Q: What does DFT-r2SCAN give for Sr2Au6Pb (Fm-3m, cubic)?
A: The theoretical electronic band gap is 0.00 eV.

Task: estimate the DFT (LDA) result for V3InN (Pm-3m, cubic).
Answer: theoretical electronic band gap 0.00 eV

Q: What does DFT-r2SCAN give for Cs4Mg2Cd2Sb3As (Fmm2, orthorhombic) (pressurized to 2 GPa)?
A: The theoretical electronic band gap is 0.61 eV.

Q: What does DFT (LDA) give for MgPb3Sn2Se6 (P3m1, trigonal) (uniaxial [11-20] strain of +1%)?
A: The theoretical electronic band gap is 0.00 eV.

Task: estimate the DFT-HSE06 result for InFeB2O6 (R-3) (spins up-up-down).
Answer: theoretical electronic band gap 3.69 eV

Q: What does DFT-PBEsol give for Ru3CoAgAl4 (Fmm2) (+3.6% biaxial strain in the (001) plane)?
A: The theoretical electronic band gap is 0.00 eV.

Q: What does B3LYP give for CaOF (C2/m, monoclinic) (under biaxial strain of +2.4% in the (001) plane)?
A: The theoretical electronic band gap is 6.03 eV.

Q: What does DFT-HSE06 give for hcp In (P6_3/mmc, hexagonal)?
A: The theoretical electronic band gap is 0.00 eV.
When In (I4/mmm) is measured, the band gap is 0 eV (a metal, no gap).

Task: estimate the DFT-r2SCAN result for Cs2UO2Cl4 (C2/m, monoclinic) (+4.5% biaxial strain in (010), no Poisson relaxation).
Answer: theoretical electronic band gap 2.62 eV

Task: estimate the DFT (LDA) result for C17H13F3O5S (P-1, triclinic) (pressurized to 0.5 GPa).
Answer: theoretical electronic band gap 1.52 eV

Task: estimate the DFT-HSE06 result for CaC4O4 (I41/amd) (-1.6% uniaxial strain along [100]).
Answer: theoretical electronic band gap 5.48 eV

Q: What does DFT-r2SCAN give for FeSe (P63/mmc) (remark: doubtful: it relaxed to a cell whose proportions differ from the given one's by over 8%)?
A: The theoretical electronic band gap is 0.00 eV.

Task: estimate the DFT-PBEsol result for TiZr2N (Immm, orthorhombic).
Answer: theoretical electronic band gap 0.00 eV

Task: estimate the DFT-r2SCAN result for Mg2Pb2SSe3 (P3m1, trigonal).
Answer: theoretical electronic band gap 1.61 eV

Task: estimate the DFT-r2SCAN result for Ba3SeO6 (R-3).
Answer: theoretical electronic band gap 3.40 eV

Task: estimate the HSEsol result for CaSn2S3 (I4/mmm, tetragonal).
Answer: theoretical electronic band gap 0.52 eV

Q: What does DFT-HSE06 give for CsNaMgPb (Ama2, orthorhombic) (uniaxial [001] strain of -1.5%)?
A: The theoretical electronic band gap is 0.00 eV.

Q: What does HSE06+D3 give for CH3F2NOS (P-1) (-2% biaxial strain in the (100) plane)?
A: The theoretical electronic band gap is 6.97 eV.

Task: estimate the HISS result for CoNi3Sn2 (P-3m1, trigonal) (-3.6% biaxial strain in (0001), no Poisson relaxation).
Answer: theoretical electronic band gap 0.00 eV

Q: What does DFT-HSE06 give for Zr3CuAs (Cmcm, orthorhombic) (remark: doubtful: it relaxed to a cell whose proportions differ from the given one's by over 8%)?
A: The theoretical electronic band gap is 0.00 eV.

Q: What does DFT-HSE06 give for CeNiSi (P6_3/mmc, hexagonal)?
A: The theoretical electronic band gap is 0.36 eV.

Task: estimate the GLLB-SC result for delafossite AgGaO2 (R-3m, rhombohedral) (under biaxial strain of +0.75% in the (0001) plane).
Answer: theoretical electronic band gap 1.59 eV
Experiment gives unstrained AgGaO2 (α, R-3m) a band gap of 2.4 eV.

Q: What does B1WC give for Sr3SnSe (Pm-3m, cubic)?
A: The theoretical electronic band gap is 0.58 eV.

Task: estimate the DFT-PBEsol result for Ta6NiAl (Pm-3).
Answer: theoretical electronic band gap 0.00 eV